Simulation summary

With rigid-ion Morse (force field), we obtain for LiNbO3-type ZnGeO3 (R3c, #161) (uniaxial strain ε = -1% along [11-20]) a volume of 9.4 Å³/atom.

With DFT (PBEsol), we obtain for ordered CaSe0.25Te0.75 (Cmmm, #65) a volume of 29.8 Å³/atom.

Calculations on Ga3AlN4 (R3m) (-0.8% uniaxial strain along [11-20]) with GFN1-xTB (tight binding) yield a volume of 12.7 Å³/atom.

With r2SCAN+D3(BJ), we obtain for AgZnPO4 (I-4, #82) ((001) biaxial strain, ε = +0.8%) a volume of 14.0 Å³/atom. In the lab, unstrained AgZnPO4 (P21/c) shows a volume of 14.08 Å³/atom (296 K, diffraction).

Calculations on Ni2CuAl intermetallic (P4/mmm, #123) with r2SCAN+rVV10 yield a volume of 11.1 Å³/atom.

With DFT (PBEsol), we obtain for MoW3 (P4/mmm) a volume of 15.6 Å³/atom.

With SevenNet-0 (machine-learned potential), we obtain for TiZr2 intermetallic (P6/mmm, #191) a volume of 20.8 Å³/atom.

Calculations on Rh5Zn intermetallic (Cmmm, #65) with DFT (r2SCAN) yield a volume of 13.7 Å³/atom.